DFT results

In experiments on ReSi1.75 (alloy, triclinic, P1), the smallest direct gap is 0.36 eV (298 K, optical measurements). Calculations on Re4Si7 [Cm] (on the r2SCAN structure) with HSE06 yield a theoretical least direct gap of 0.54 eV.
With RPBE, we obtain for A15 V3Ga [Pm-3n] a formation energy of -0.2 eV/atom.
As measured, BeSiN2 (Pna21) has a volume of 8.36 Å³/atom (diffraction). Calculations on orthorhombic BeSiN₂ [#33] with vdW-DF-cx yield a volume of 8 Å³/atom.
Calculations on ZrW₂O₈ [#198] with r2SCAN+D3 (remark: D3 may have made this false) yield a formation energy of -2.6 eV/atom.